ZrYB4 [Immm, No. 71]
functional: MS2
electronic DOS in a window of about ±0.2 eV centered on the Fermi energy: 0.208 states/eV per atom

InAl4Sb4P [Cm]
functional: LDA (VWN)
remark: doubtful: it includes the strain energy of another functional's geometry
excess enthalpy over a mechanical mixture of Cm InAl4Sb5 and Cm InAl4P5: 21.77 meV/atom

Sn2O3 [P21/c, No. 14], (001) biaxial strain, ε = -0.75%
functional: rVV10
calculated bandgap: 1.27 eV

ZrSSe [P21/m, No. 11], (100) biaxial strain, ε = -0.75%
functional: r2SCAN+D3(BJ)
remark: without LO-TO splitting
maximum zone-center phonon frequency (no LO-TO splitting): 322 1/cm

PbCu2O2 [C2/c, No. 15]
functional: r2SCAN+rVV10
calculated bandgap: 0.76 eV
experimental value: band gap = 1.7 eV (powder, optical measurement)

SiO2 [P21, No. 4], under an applied pressure of 16 GPa
functional: HISS
calculated bandgap: 9.09 eV
experimental value: SiO2 (phase not stated) at ambient pressure: band gap = 9.0 eV (indirect)

Au4Ti [I4/m, No. 87], ε_[100] = +1.5%, uniaxial
functional: DFT (LDA)
calculated bandgap: 0.00 eV

8H-SiC, ε_[1-100] = -3%, uniaxial
functional: DFT-PBEsol
calculated bandgap: 1.23 eV
experimental value: unstrained SiC (8H, P63mc): band gap = 2.86 eV (indirect, exciton gap)

TaHfScO6 [P42nm, No. 102]
functional: evGW0@r2SCAN
calculated bandgap: 5.46 eV

ordered Sc0.5In0.25Al0.25N [Pm, No. 6], ε_[010] = -1%, uniaxial
functional: MACE-MPA-0 (machine-learned potential)
cell volume per atom: 13.6 Å3/atom

Cs3La3Te2S4 [P1]
functional: DFT-HSE06
calculated bandgap: 2.95 eV

CsScTe2 [P63/mmc]
functional: DFT-PBEsol
remark: doubtful
average ε_∞: 8.537
directionally averaged long-wavelength refractive index: 2.922

ordered Ba0.75Ca0.25 [Fm-3m, No. 225]
functional: MS2
remark: doubtful
Fermi velocity averaged over the Fermi surface: 1.957 10⁵ m/s

HgPb2SeTe2 [P1, No. 1]
functional: DFT-HSE06
calculated bandgap: 1.03 eV

Rb2AgAlBr6 [Fm-3m]
functional: DFT-r2SCAN
lowest zone-center optical phonon frequency (negative if imaginary): -25.06 1/cm
average ε_∞: 3.549
directionally averaged long-wavelength refractive index: 1.884
birefringence (n_e − n_o): 0.000

Nb5TaC3 [Cm, No. 8]
functional: DFT (LDA)
electronic DOS in a window of about ±0.4 eV centered on the Fermi energy: 0.484 states/eV per atom

Ga2PtMg6 [P-62m, No. 189]
functional: TPSS
calculated bandgap: 0.00 eV

Li6OTe2 [Fm-3m, No. 225]
functional: DFT-PBEsol
effective mass of electrons: 0.30 m₀

RhPdAs [P4/nmm]
functional: PBEsol+DMFT
largest lasting magnetic moment of any d shell in the paramagnetic regime: 0.028 Bohr magnetons
maximum equal-time d-shell moment: 1.204 Bohr magnetons
m*/m_band: 1.066

Ag2SiS3 [Cmc21, No. 36]
functional: DFT-PBEsol
remark: without LO-TO splitting
maximum zone-center phonon frequency (no LO-TO splitting): 557 1/cm

Ba2Zn2SiAl [P-6m2]
functional: DFT-PBEsol
compression modulus: 42 GPa

ZnCu2Au [I-4m2, No. 119]
functional: DFT-PBEsol
compression modulus: 156 GPa

ordered BeHg0.5Zn0.5Se2 [Cm, No. 8]
functional: DD-RSH-CAM
calculated bandgap: 2.45 eV

LuSbO4 [C2/c, No. 15]
functional: revPBE0+SOC
highest phonon frequency at q = 0 for the cell used in the calculation: 754.2 1/cm

Mo3TiC2N2 [P-3m1, No. 164]
functional: DFT-r2SCAN
calculated bandgap: 0.00 eV

ilmenite-type ZnSnO3 [R-3], +1.5% biaxial strain in the (0001) plane
functional: DFT-r2SCAN
lattice strain perpendicular to the (0001) planes: -1.285 %

Mo3ZrC4 [I4/mmm, No. 139]
functional: DFT-HSE06
calculated bandgap: 0.00 eV

ordered AgAlS0.5Se1.5 [C2, No. 5], ε_[100] = +1.2%, uniaxial
functional: DFT-PBEsol
cell volume per atom: 23.1 Å3/atom

PdRu [R-3m, No. 166]
functional: DFT-r2SCAN
average distance from each atom to its closest neighbor: 2.702 Å
a-axis lattice constant: 2.702 Å
c-axis lattice parameter: 13.42 Å
average distance from the Ru site to its 12 nearest neighbors: 2.714 Å

ordered Cd0.5Zn0.5Se0.5Te0.5 [P3m1, No. 156], ε_biax = -4.5% in the (0001) plane, all other strains zero
functional: DFT (LDA)
energy difference ΔE with respect to the unstrained lattice: 45.31 meV/atom
half-trace of the in-plane stress tensor (compression negative): -6.387 GPa

Al9Nb2Ti [Fmmm, No. 69], under an applied pressure of 10 GPa
functional: PET-OMat-S (machine-learned potential)
cell volume per atom: 14.9 Å3/atom

Pt2CuZn [Pmmm]
functional: DFT-PBEsol
remark: without LO-TO splitting
maximum zone-center phonon frequency (no LO-TO splitting): 227 1/cm